We ran PBE on TbNi4Si in Cmmm (-1% biaxial strain in the (001) plane) and found that its atomic volume is 13.5 Å^3/atom.
We ran PBEsol on FeCoPtNi in Pmm2 and found that its atomic volume is 11.9 Å^3/atom.
We ran PBEsol on CaH12O6Br2 in P321 (-1% uniaxial strain along [0001]) and found that its atomic volume is 10.3 Å^3/atom. Experiment gives unstrained CaH12O6Br2 (P321) a volume of 11.04 Å³/atom (diffraction).
We ran PBE on Cu$_2$AlGaO$_4$ in P$\bar{3}$m1 (under biaxial strain of -2.4% in the (10$\bar{1}$0) plane) and found that its atomic volume is 10.5 Å^3/atom.
When Zr$_4$Cu$_4$HgGe in Cmmm (under biaxial strain of -1% in the (010) plane) is calculated with SevenNet-0 (machine-learned potential), the atomic volume is 17.2 Å^3/atom.
When inverse perovskite Ba$_3$PbO is calculated with PBE+D3(BJ), the atomic volume is 32.7 Å^3/atom. Measurements on it find a volume of 32.54 Å³/atom (diffraction).
We ran PBEsol on Cu$_2$TlSe$_2$ in I4/mmm (under biaxial strain of +1.2% in the (100) plane) and found that its atomic volume is 20.5 Å^3/atom.
We ran PET-OMat-S (machine-learned potential) on FeSb (iron monoantimonide) in Cmcm (under biaxial strain of +1% in the (001) plane) and found that its atomic volume is 17.8 Å^3/atom.
We ran PBE on barium monoferrite (BaFe2S4) in I4/m (-2% uniaxial strain along [100]) and found that its atomic volume is 22.3 Å^3/atom.
When TaNbO5 in Pmn21 (-1% uniaxial strain along [010]) is calculated with LDA, the atomic volume is 13.5 Å^3/atom.
When Pb$_3$Ge$_2$Te$_5$ in R$\bar{3}$m is calculated with PBEsol, the atomic volume is 30.2 Å^3/atom.
We ran PET-OMat-S (machine-learned potential) on Ti$_3$Nb$_3$C$_4$ in P$\bar{3}$m1 (under 5 GPa) and found that its atomic volume is 12.7 Å^3/atom.
We ran MACE-MPA-0 (machine-learned potential) on Sn$_2$GeSiO$_8$ in P2/m (under biaxial strain of +3% in the (001) plane) and found that its atomic volume is 11.0 Å^3/atom.
We ran PBE on Zn2GeSiN4 in Pc (-1% uniaxial strain along [001]) and found that its atomic volume is 11.1 Å^3/atom.
When Ga$_3$AlAs$_3$Sb in Cm (-0.8% uniaxial deformation along [001]) is calculated with GFN1-xTB (tight binding), the atomic volume is 24.5 Å^3/atom.
When LiAsO$_2$ (lithium metaarsenite) in R$\bar{3}$m is calculated with PBE, the atomic volume is 10.9 Å^3/atom.
When Al$_3$B$_3$N$_5$Sb in P3m1 is calculated with rev-vdW-DF2 (remark: doubtful: the cells may differ in a second way, such as a distortion that only some of them made, so their differences needn't come from the stated change), the atomic volume is 10.6 Å^3/atom.
When LuYZrTa in Pmm2 (under 8 GPa) is calculated with SevenNet-l3i5 (machine-learned potential), the atomic volume is 22.8 Å^3/atom.
When Rh2O3(II)-type indium oxide (under biaxial strain of -1.5% in the (100) plane) is calculated with PET-MAD-S 1.6 (machine-learned potential), the atomic volume is 12.2 Å^3/atom. As measured, unstrained In2O3 (R-3c) has a volume of 12.61 Å³/atom (diffraction).
We ran SevenNet-0 (machine-learned potential) on Ta$_2$O$_5$ (tantalum pentoxide) in Cmmm (+0.75% uniaxial deformation along [010]) and found that its atomic volume is 14.2 Å^3/atom. As measured, unstrained Ta2O5 (Pmmm) has a volume of 12.73 Å³/atom (diffraction).
When Ta$_2$MoCo$_9$ in R3m (under biaxial strain of -1.6% in the (0001) plane) is calculated with MACE-MPA-0 (machine-learned potential), the atomic volume is 11.7 Å^3/atom.
When CuScSiO$_4$ in I2$_1$2$_1$2$_1$ (under 3 GPa) is calculated with MACE-MPA-0 (machine-learned potential), the atomic volume is 11.8 Å^3/atom.
We ran SevenNet-0 (machine-learned potential) on MgCdB$_4$C$_4$ in P2/m and found that its atomic volume is 10.3 Å^3/atom.
When Cs2HgBr4 in P21 is calculated with LDA, the atomic volume is 36.3 Å^3/atom. Experimentally, Cs2HgBr4 (Pnma) has a volume of 40.19 Å³/atom (diffraction).